First-principles data

crystal  symmetry  system  theory  remark  result  experimental value
Sc3InS6  R3  point defect Sb_S (site 2 of 2), 1/24 substitution  HSE06  -  calculated largest energy gap near the Fermi level 1.193 eV; calculated electronic gap between occupied and empty levels 1.193 eV; cell spin magnetic moment 1 μ_B; maximum local spin moment 0.354 μ_B  -
Zr2TiS4Se2  Cm  point defect v_S⁰ (site 4 of 4), 36-atom supercell  HSE06+D3(BJ)  -  calculated electronic gap between occupied and empty levels 0.590 eV; cell spin magnetic moment 2 μ_B; maximum local spin moment 0.707 μ_B  -
(001)-oriented Zr3Zn2O surface  P4132  t_film = 3.6 Å  r2SCAN  -  calculated bandgap energy 0.00 eV  -
La5Rh2In  Fmmm  point defect Pt_Rh, 1/8 substitution  HSEsol  -  density of electronic states g(E) within roughly 0.4 eV on either side of the Fermi level 0.837 states/eV per atom  -
Hf2Zr2S3Se5  P1  As substituting for Se (site 4 of 5), 1 in 10  rVV10  doubtful  cell spin magnetic moment 0.162 μ_B; maximum local spin moment 0.037 μ_B  -
NiAuSnSb  -  slab model of the (11-20) surface, ≈10-Å-thick layer with the outermost Sn substituted by In, indices in the ordered crystal's lattice basis  HSE06  -  density of electronic states g(E) within roughly 0.2 eV on either side of the Fermi level 0.378 states/eV per atom  -
6H-barium ruthenate  -  -  BEEF-vdW  doubtful: it includes the strain energy of another functional's geometry  ΔHf -1.85 eV atom⁻¹  -
Li2CaI4  C2/m  (110) surface, 17.3 Å film  HSE06  -  avg. NN distance rNN 2.775 angstrom; separation of the film's two opposite outermost atomic planes 16.92 angstrom; shortest interatomic distance d_min 2.623 angstrom  -
Co4NiIn5  P4/mmm  -  LDA  doubtful: it includes the strain energy of another functional's geometry  ΔHf 0.08 eV atom⁻¹  -
Pt5PdAg2  Fmmm  -  r2SCAN  -  unit cell dimension a 5.527 angstrom; b-axis lattice constant 5.528 angstrom; c lattice constant 16.45 angstrom; crystallographic density Dx 17.15 g/cc; avg. NN distance rNN 2.763 angstrom; Pd–neighbour distance averaged over the 12 closest atoms 2.775 angstrom  -
Hg2STe  I-42d  Se substituting for S, 1 in 8  r2SCAN  -  unit cell dimension a 6.276 angstrom; c lattice constant 12.47 angstrom; mean distance between the dopant and its 4 nearest neighbours 2.683 angstrom; lattice volume change on a per-atom basis 0.810 %  -
FePt2Ni  -  slab model of the (100) surface, ~9 Å thick, outermost Fe replaced by Ru  HLE17  doubtful  work function φ 5.59 eV  -
In4AlP5  I-4m2  (100) surface, 4.1 Å film  HSEsol  -  calculated lowest direct bandgap 2.557 eV  Al0.2In0.8P (P63mc): band gap = 1.8 eV (nanostructure, 300 K, broad cathodoluminescence peak assigned to the shell)
(001)-oriented FeTeO3F surface  P21/c  t_film = 6.2 Å  r2SCAN  not the ground state  surface energy γ 0.99 J/m²  -
VSe5  Cmcm  sheet, 1 layer  HSE06+D3(BJ)  doubtful: it includes the strain energy of another functional's geometry  ΔHf -0.31 eV atom⁻¹  -
ScAgGe  P-6m2  -  r2SCAN+SOC  -  density of electronic states g(E) within roughly 0.2 eV on either side of the Fermi level 0.246 states/eV per atom  -
Lu3ScGe4  Cm  -  PBEsol  -  ΔHf -0.87 eV atom⁻¹  -
(11-20)-oriented TaTi2C3 surface  P-3m1  t_film = 9.2 Å  HSE06  -  calculated bandgap energy 0.00 eV  -
Cr3WMo2C6  P3m1  neutral Mo vacancy (site 1 of 2), 48-atom cell, from the pure elements  r2SCAN+SOC  doubtful: it includes the strain energy of another functional's geometry  defect formation energy 5.60 eV  -
(11-20)-oriented AuCoO2 surface  R-3m  t_film = 12.9 Å  PET-OMat-S (machine-learned potential)  -  surface energy γ 1.01 J/m²  -
(110)-oriented Ru3Pt5 surface  P4/mmm  t_film = 9.6 Å  r2SCAN  -  work function φ 5.40 eV  -
(11-20)-oriented InAlPSb surface  P3m1  t_film = 8.5 Å  mBEEF  -  VBM depth below vacuum 5.32 eV  -
Zr4GaSi  I422  -  PET-MAD-S 1.6 (machine-learned potential)  -  cell volume per atom 20.1 Å3/atom  -
(110)-oriented Ti3WNi2 surface  P4/mmm  t_film = 8.7 Å  r2SCAN+rVV10  -  work function φ 4.48 eV  -
LiAlSe2 (lithium aluminum selenide)  Pna21  (010)-oriented surface, t_film = 16.5 Å  MGGAC  -  conduction band minimum below the vacuum level 2.83 eV  -
LaZr2Ga2  I4/mmm  (100) surface, 4.3 Å film  HSE06  doubtful: it includes the strain energy of another functional's geometry  surface energy γ 1.46 J/m²  -
YCu3P2  P-3m1  point defect Zn_Cu (7-fold site), 16.7% Zn doping  PBEsol  -  unit cell dimension a 3.956 angstrom; mean distance between the dopant and its 7 nearest neighbours 2.506 angstrom; lattice volume change on a per-atom basis 2.920 %  -
VNi2Zn3  P4/mmm  -  PBEsol+DMFT  -  calculated bandgap energy 0.00 eV  -
In2Te  Cmcm  (010) surface, 19.4 Å film  MS0  -  density of electronic states g(E) within roughly 0.2 eV on either side of the Fermi level 0.342 states/eV per atom  -
Ba3Hf2VO9  P-3m1  neutral vanadium self-interstitial, 30-atom supercell  HSE06  -  cell spin magnetic moment 7 μ_B; maximum local spin moment 2.130 μ_B  -
Ag2HgSiSe3Te  Cm  Sb substituting for Se (site 2 of 2), 1 in 12  r2SCAN  -  unit cell dimension a 8.436 angstrom; b-axis lattice constant 8.578 angstrom; c lattice constant 7.325 angstrom; mean distance between the dopant and its 4 nearest neighbours 2.698 angstrom; lattice volume change on a per-atom basis 0.912 %  -
beta-Ti3Au  Pm-3n  -  HSE06  -  density of electronic states g(E) within roughly 0.4 eV on either side of the Fermi level 0.655 states/eV per atom  -